{"compound": "Ni2PtCuCo2Si6", "space_group": "Pm, monoclinic", "method": "r²SCAN", "V/N [Å³/atom]": 13.2}
{"compound": "Au7AgCuSn3", "space_group": "Imm2", "system": "-1.2% uniaxial strain along [010]", "method": "r²SCAN", "V/N [Å³/atom]": 18.4}
{"compound": "Hf4N3", "space_group": "R-3m, rhombohedral", "method": "GGA-PBEsol", "V/N [Å³/atom]": 13.0}
{"compound": "Sn3Nb2Ge", "space_group": "Fdd2, orthorhombic", "system": "ε_[001] = -1.2%, uniaxial", "method": "GGA-PBEsol", "V/N [Å³/atom]": 20.8}
{"compound": "CoReO4", "space_group": "Cmmm", "method": "PET-OMAD-S (machine-learned potential)", "V/N [Å³/atom]": 9.6}
{"compound": "KBa2O6I", "space_group": "R-3", "method": "r²SCAN", "V/N [Å³/atom]": 16.3}
{"compound": "In3AlMo2Sc", "space_group": "Cmmm, orthorhombic", "system": "Cmmm configuration, 50% heteroatomic pairs", "method": "PET-OMat-S (machine-learned potential)", "V/N [Å³/atom]": 19.5}
{"compound": "cubic NbSrO3", "method": "r²SCAN", "V/N [Å³/atom]": 13.2, "measured": "NbSrO3 (Pnma): volume 13.07 Å³/atom (diffraction)"}